Calculated properties

Crystal  Symmetry  Case  Theory  Remark  Volume [Å³ per atom]  measured
vysotskite (PdS)  P42/m  -  r2SCAN meta-GGA  -  17.4  volume 17.08 Å³/atom (diffraction)
Ba4Y2Cu6O13  Pmmm  -  r2SCAN meta-GGA  -  13.9  volume 13.92 Å³/atom (diffraction)
In0.875Co0.125Sb  F-43m  statistically disordered mixed crystal  r2SCAN+rVV10  -  33.2  -
monoclinic HfO2  P21/c  -  r2SCAN meta-GGA  -  11.5  volume 11.53 Å³/atom (diffraction)
monoclinic Sb4Se3S3  P21/m  -  r2SCAN+rVV10  -  26.4  -
Zn0.857Sn0.143Se  F-43m  statistically disordered mixed crystal  r2SCAN meta-GGA  The cell didn't keep the structure that is given, since its atoms moved up to 1.5 Å from their sites, so its values are those of a distorted form  24.0  -
Ba4Ga2O7  P21/c  -  r2SCAN meta-GGA  -  17.5  volume 17.47 Å³/atom (diffraction)
monoclinic In3BiS6  P21/m  -  r2SCAN+rVV10  -  23.1  -
cubic ReEuBa2O6  Fm-3m  -  r2SCAN meta-GGA  -  15.4  -
orthorhombic TaGd3O7  C2221  -  r2SCAN meta-GGA  -  13.8  -
tetragonal RhSr2O4  I4/mmm  -  r2SCAN meta-GGA  -  13.7  -
GdYBiO2  I4/mmm  statistically disordered mixed crystal  r2SCAN meta-GGA  -  20.6  -
SrNb0.25Ge0.75O3  Pm-3m  statistically disordered mixed crystal  r2SCAN meta-GGA  -  12.0  -
monoclinic HfCoCl6  C2/c  -  r2SCAN+U+rVV10  -  24.4  -
Zr0.857W0.143S2  P-3m1  random alloy  r2SCAN+rVV10  -  22.2  -
monoclinic C4H5CdN3O6  P21/c  -  r2SCAN+rVV10  -  10.2  volume 10.47 Å³/atom (298 K, diffraction)
hexagonal Nb3CrS6  P6322  -  r2SCAN meta-GGA  -  17.7  -
Al0.733Rh0.267P  F-43m  statistically disordered mixed crystal  r2SCAN meta-GGA  -  19.8  -
La3InS6  P21212  -  r2SCAN meta-GGA  -  24.4  volume 24.05 Å³/atom (diffraction)
monoclinic WTaS4  Pm  -  r2SCAN+rVV10  -  18.7  -
orthorhombic Cd4Te3S  Pmm2  -  r2SCAN+rVV10  -  31.9  -
orthorhombic Ti5C4N  Immm  -  r2SCAN meta-GGA  -  10.0  -
monoclinic AuBiS2  Pm  -  r2SCAN+rVV10  -  24.4  -
Zr0.743Ce0.257O2  Fm-3m  random alloy  r2SCAN meta-GGA  -  11.8  -
Pb0.5Sc0.5Se  Fm-3m  statistically disordered mixed crystal  r2SCAN+rVV10  The cell didn't keep the structure that is given, since its atoms moved up to 2.3 Å from their sites and it was strained by 11%, so its values are those of a distorted form  26.6  -
Hg0.886Zn0.114Se  F-43m  statistically disordered mixed crystal  r2SCAN+rVV10  -  28.1  -
rhombohedral Sr2IBr3  R-3m  -  r2SCAN+rVV10  -  38.7  -
monoclinic TeOF2  P21  -  r2SCAN+rVV10  -  14.6  volume 15.07 Å³/atom (diffraction)
Lu2Ru0.75Ti1.25O7  Fd-3m  statistically disordered mixed crystal  r2SCAN meta-GGA  -  11.4  -
HfNbP  Pnma  -  r2SCAN meta-GGA  -  16.7  -
wurtzite BP  P63mc  -  r2SCAN meta-GGA  -  11.7  BP (F-43m): volume 11.77 Å³/atom (diffraction)
Zr5Pt1.5Sb1.5  P63/mcm  statistically disordered mixed crystal  r2SCAN meta-GGA  -  21.3  -